In the lab, Sb (R-3m) shows a volume of 30.21 Å³/atom (299 K, diffraction).
Task: estimate the DFT (r2SCAN) result for rhombohedral Sb.
Answer: average volume per atom 32 Å3/atom

Task: estimate the PBE+D3 result for monoclinic GeO<sub>12</sub>Si<sub>4</sub>Sn in C2.
Answer: average volume per atom 13 Å3/atom

Q: What does PBE+D3(BJ) give for W2Se3Te in C2/m?
A: The average volume per atom is 21 Å3/atom.

Task: estimate the DFT-PBEsol result for NiZnSn2 in P-3m1.
Answer: average volume per atom 19 Å3/atom